{"compound": "BiSb3SeTe5", "space_group": "Cm", "system": "(010)-plane biaxial strain: +2.4%", "method": "r2SCAN+rVV10", "remark": "doubtful: the gap is so narrow that the bands may be crossed or inverted", "theoretical smallest direct gap [eV]": 0.148}
{"compound": "aluminum nitride", "space_group": "Fm-3m", "method": "SevenNet-0+D3(BJ) (machine-learned potential)", "energy relative to the wurtzite structure [meV/atom]": 93.06}
{"compound": "macedonite (lead titanate)", "method": "LDA", "formation energy [eV per atom]": -2.6, "lab value": "formation enthalpy = -1194 kJ/mol (298 K, Kubaschewski's thermochemical tables)"}
{"compound": "GeYSbS4", "space_group": "I-4m2", "method": "SevenNet-l3i5 (machine-learned potential)", "formation energy [eV per atom]": -0.8}